LDA predicts that trigonal Zr2TiN3 (P-3m1) has an average DOS within approximately ±0.4 eV of the Fermi level of 0.354 states/eV per atom. MACE-MPA-0 (machine-learned potential) gives rock-salt AgCl a mean atomic volume of 22 Å3/atom. In the lab, it shows a volume of 21.33 Å³/atom (diffraction).